wurtzstannite Cu₂HgGeS₄, H interstitial defect
functional: a hydrogen-like model (on r²SCAN's band mass)
remark: a hydrogen-like estimate
donor CTL below the CB minimum: 0.01 eV
deepest defect level measured from the nearest band edge: 0.01 eV

tetragonal SrAg₂SiS₄ (I4̄2m)
functional: G0W0 with spin-orbit coupling
calculated E_gap: 1.91 eV
observed: band gap 2.08 eV (tetragonal)

orthorhombic CaHfO3 (Pnma), neutral O vacancy
functional: PBEsol
vacancy-induced change in total magnetic moment: 0.00 μ_B

monoclinic OsSbTe (P2₁/c)
functional: r²SCAN+rVV10
calculated E_gap: 1.14 eV

orthorhombic Hf₃₆Al₁₈N₁₈S (Amm2), without spin polarization
functional: r2SCAN
ρ: 10.60 g/cm3
crystal binding energy relative to isolated atoms: 6.39 eV atom⁻¹
DOS at E_F: 0.286 per eV per atom

ZrTiAg (I4mm), (103) surface
functional: r2SCAN
surface energy: 1.72 J m⁻²

cubic Lu₃InO (Pm3̄m)
functional: r2SCAN
volume per atom: 19.9 Å^3/atom

Y2MnFeO6 (P21/c), (010) surface
functional: r2SCAN
surface energy: 1.18 J m⁻²

tetragonal BeZnSi₂As₄ (I4̄), substitutional Lu on the Si site
functional: the study of a defect (r²SCAN, against HSE06's band edges)
ΔE_f of the defect at midgap under optimal growth conditions for its formation: 1.92 eV
ΔH_f of the defect at E_F = E_VBM + E_g/2 on its energetically preferred site, in its most favorable growth limit: 1.92 eV

calciotantite (CaTa₄O₁₁), substitutional Ag on the Ca site
functional: the study of a defect (r²SCAN, against HSE06's band edges)
ΔE_f of the defect at midgap under optimal growth conditions for its formation: 0.37 eV

Ge2SiS6 (Ibam)
functional: r²SCAN, averaged at 300 K, over all directions
average hole effective mass: 1.65 m0

hexagonal Ti₂Si (P6̄2m)
functional: r2SCAN
ρ: 4.38 g/cm3
E_compound − E_competing phases: 1 meV per atom
crystal binding energy relative to isolated atoms: 5.39 eV atom⁻¹
DOS at E_F: 0.47 per eV per atom

Y7Cu16CoO32 (C2)
functional: r²SCANh
calculated E_gap: 1.09 eV

Bi2(SeO3)2(SeO4) (C2/c)
functional: r2SCAN
ρ: 6.00 g/cm3
E_compound − E_competing phases: -21 meV per atom
crystal binding energy relative to isolated atoms: 3.71 eV atom⁻¹

rhombohedral GaAl₃O₆ (R3̄)
functional: HSE06
calculated lowest direct bandgap: 7.00 eV
observed: GaAl3O6 (alloy, R-3c): band gap 7.88 eV (film, XPS energy-loss onset)

Ti7VN8 (Fm-3m)
functional: r2SCAN
net magnetic moment μ: 0.07 Bohr magnetons per atom

alpha-SrCN2 (Pnma)
functional: r²SCAN+rVV10
volume per atom: 16.4 Å^3/atom
observed: SrCN2 (R-3m): volume 17.12 Å³/atom (293 K, diffraction)

tetragonal V₃Mn₂Ru (P4/mmm)
functional: r2SCAN
net magnetic moment μ: 0.01 Bohr magnetons per atom

orthorhombic Hf₃Fe₂Si₃ (Cmcm)
functional: r2SCAN
shear modulus G: 100 GPa
Young's modulus of elasticity: 248 GPa

monoclinic LaAs₅ (P2₁/m)
functional: HSE06
calculated lowest direct bandgap: 0.46 eV
calculated band gap with SOC: 0.46 eV

orthorhombic ThIr (Cmcm)
functional: r2SCAN
net magnetic moment μ: 0.00 Bohr magnetons per atom

tetragonal BaSr₂Ca₂F₁₀ (I4/mmm)
functional: r2SCAN
shear modulus G: 34 GPa
Young's modulus of elasticity: 88 GPa

TiIr (Cmmm), (111) surface
functional: r2SCAN
E_vac − E_F: 4.03 eV

tetragonal Sr₈BiAl₁₁O₂₄Se₂(100) surface (P4̄)
functional: r2SCAN
surface energy: 1.10 J m⁻²